Calculated properties

DFT-PBEsol predicts that AlInO3 (space group R3c) (+2.25% (0001) biaxial strain) has a length of lattice vector a of 5.266 Å, a lattice constant c of 13.12 Å, a mass density of 5.998 g/cm3, a nearest-neighbor distance averaged over all atoms of 1.960 Å, a min. O–1NN distance of 1.917 Å and a largest O–ligand distance in the first coordination shell of 2.306 Å.
DFT-r2SCAN gives rocksalt NbN a bulk elastic modulus of 324 GPa. Measurements on NbN (Fm-3m) find a bulk modulus of 292 GPa (single crystal, from measured single-crystal elastic constants).